- Ca5Pd4Au (No. 123): BEEF-vdW mean density of states in a window of roughly ±0.4 eV centred on EF 0.371 states/eV per atom
- Cd2Zn2S3Se (No. 3), Sb_{Se} center, substitution level 1/4: HSE06 hybrid DFT (remark: doubtful) computed maximum bandgap in the neighbourhood of the Fermi energy 0.770 eV
- Mg4Ag4Zn7Ga (No. 12), two dopants in close proximity: r2SCAN meta-GGA minimum distance between the two gallium atoms 2.909 Å
- Pb2SeTe (No. 12), v_{Se}⁰ center (site 1 of 2), 36-site supercell, all Δμ = 0 relative to the elemental phases: HSE06 hybrid DFT (remark: doubtful: it includes the strain energy of another functional's geometry) formation energy 2.5 eV
- La2Ir4CuP3 (No. 115), Ca_{La} center, substitution level 1/6: HSE06 hybrid DFT mean density of states in a window of roughly ±0.4 eV centred on EF 0.223 states/eV per atom
- BaSrCdAs2 (Cmc21), (110) surface, 8.7 Å film: PBEsol+D3(BJ) valence band maximum below the vacuum level 2.4 eV
- KCoCl3(10-10) (No. 194), 5.9 Å slab: r2SCAN meta-GGA maximum atom-resolved spin moment 2.630 μ_B
- BaH2TeO2F4 (No. 31): r2SCAN+D3(BJ)-ATM (remark: doubtful) conduction-band effective mass 2.31 m₀
- HfSn3S5Se3 (Pm), sheet, 2 layers: r2SCAN+rVV10+SOC directional harmonic mean hole mass ⟨1/mh*⟩⁻¹ 0.334 m₀
- TaNbO5(010) (No. 11), 5.7 Å slab: DFT (PBEsol) EA 3.9 eV
- BaSrCaFeO6 (No. 216), v_{O}⁰ center, supercell of 30 atoms: r2SCAN meta-GGA mean outward NN displacement Δr around the defect 0.121 Å, maximum change in position of a host atom 0.578 Å
- Po (R-3m): SG4 computed bandgap energy 0.0 eV; vs expt.: band gap 0 eV (β, simple rhombohedral, metallic, no gap)
- Ta2NiGe(010) (No. 11), 7.2 Å slab: HSE06 hybrid DFT mean density of states in a window of roughly ±0.2 eV centred on EF 0.598 states/eV per atom
- V3Ru5 (Pbam), (100) surface, 10.4 Å film: r2SCAN meta-GGA average distance from each atom to its closest neighbor 2.421 Å, z_max − z_min of the slab's atomic positions 9.287 Å, minimum atomic pair distance r_min 2.274 Å
- YGeS (No. 139), Bi_{Ge} center, substitution level 1/10: DFT-LDA mean density of states in a window of roughly ±0.4 eV centred on EF 0.358 states/eV per atom
- VPt3S8 (No. 164), Rh_{Pt} center (site 1 of 2), substitution level 1/9: SOGGA (remark: doubtful: it includes the strain energy of another functional's geometry) ΔE_sub -0.2 eV
- SrZn2P2 (No. 164), Al_{Zn} center, substitution level 1/12: DFT (PBEsol) computed maximum bandgap in the neighbourhood of the Fermi energy 0.620 eV, computed energy gap between occupied and unoccupied states 0.000 eV; vs expt.: undoped SrZn2P2 (P-3m1): band gap 1.7 eV (powder, diffuse reflectance)
- HfTaFe2Ga10 (No. 139): r2SCAN meta-GGA volume 15 A^3/atom
- BaLaO (P4/nmm), S substituting for O, 1 in 8: r2SCAN meta-GGA unit cell dimension a 4.315 Å, cell parameter along the c axis 13.51 Å, average distance from the dopant site to its 4 nearest neighbors 2.671 Å, volume change per atom 3.861 %
- Ru5Pt (No. 189), Au_{Ru} center (next to 3 Pt and 9 Ru), substitution level 1/30: SevenNet-l3i5 (machine-learned potential) ΔE_sub 1.3 eV
- PdPtGe (P3m1), (11-20) surface, 4.1 Å film: r2SCAN meta-GGA computed bandgap energy 0.0 eV
- HfIrGa5 (No. 123), Ge_{Ga} center (12-fold site), 10% Ge doping: SCAN+rVV10 mean density of states in a window of roughly ±0.4 eV centred on EF 0.349 states/eV per atom
- Rh4InSn6(001) (No. 121), 14.5 Å slab: HISS computed bandgap energy 0.0 eV
- Y6Cu4AgAu (No. 139): WC volume 21 A^3/atom